Simulation summary

LiLaTi2O6 (space group C2/m, monoclinic) by DFT (r2SCAN) => ρ_calc 4.32 g/cm3, energy above the convex hull of competing phases 71 meV/atom, cohesive energy 6.49 eV/atom
K2Mo2O7 (space group P21/c, monoclinic) by r2SCAN+rVV10 => volume per atom 14.2 Å^3/atom [measured: K2Mo2O7 (P-1): volume = 15.79 Å³/atom (diffraction)]
K2Sn2O3 (space group R32, rhombohedral) by DFT (r2SCAN) => ρ_calc 4.06 g/cm3, energy above the convex hull of competing phases 5 meV/atom, cohesive energy 3.98 eV/atom [measured: K2Sn2O3 (rhombohedral, R-3m): density = 3.98 g/cm³]
Li2HgZn (space group Fm-3m, cubic) by r2SCAN+rVV10 => ρ_calc 7.45 g/cm3, energy above the convex hull of competing phases 52 meV/atom, cohesive energy 1.66 eV/atom, DOS at E_F 0.28 per eV per atom
Li2IrPt (space group P-6m2, hexagonal) by r2SCAN+rVV10 => ρ_calc 12.55 g/cm3, energy above the convex hull of competing phases 19 meV/atom, cohesive energy 4.63 eV/atom, DOS at E_F 0.49 per eV per atom
NaBe4TaO7 (space group F-43m) by DFT (r2SCAN) => largest squared coupling factor of the longitudinal thickness mode 0.0 %, maximum longitudinal piezoelectric strain coefficient 0.3 pC/N, maximum longitudinal piezoelectric stress coefficient 0.08 C/m2, maximum effective transverse piezoelectric coefficient e31,f 0.07 C/m2, maximum piezoelectric voltage constant g_33 2.1 mV m/N, max. harvester FoM e31,f²/ε 0.0 GPa
Ba2PdTiO6 (space group Fm-3m, cubic) by DFT (r2SCAN) => electron effective mass m* 0.38 m_0
SrGa7P (space group I4mm, tetragonal), wavelength: 532, thickness: 10 by DFT (PBEsol) => b* (yellowness/blueness) 0.00, C* value in CIELAB colour space 1, solar absorptivity of a planar surface 22 %, visible light transmittance of a film 10 nm thick 10 %, width of the photon-energy range with indefinite permittivity 0.00 eV, absolute reflectance anisotropy between polarizations at 532 nm 2 points
YGaGe (space group I41md, tetragonal) by DFT (r2SCAN) => total magnetic moment per atom 0.00 μB/atom
Li2CuCoO4 (space group R-3m, rhombohedral) by r2SCAN+U (remark: the magnetic order is undecided) => total magnetic moment per atom 0.25 μB/atom
Ti2ReB2 (space group P4/mbm, tetragonal) by PBEsol, quasi-harmonic to first order => mean linear CTE (300–1000 K, PBEsol) 6.7 ppm/°C, average linear thermal expansion coefficient at 300 K (PBEsol) 5.4 ppm/°C, mode-averaged Grüneisen parameter at 300 K calculated with the PBEsol functional 1.48
Lu7Pd2Te2 (space group Imm2, orthorhombic) by r2SCAN, for the best-conducting or the mean polarisation => energy of the lowest-lying plasmon mode for the most conducting or the mean polarization 14.92 eV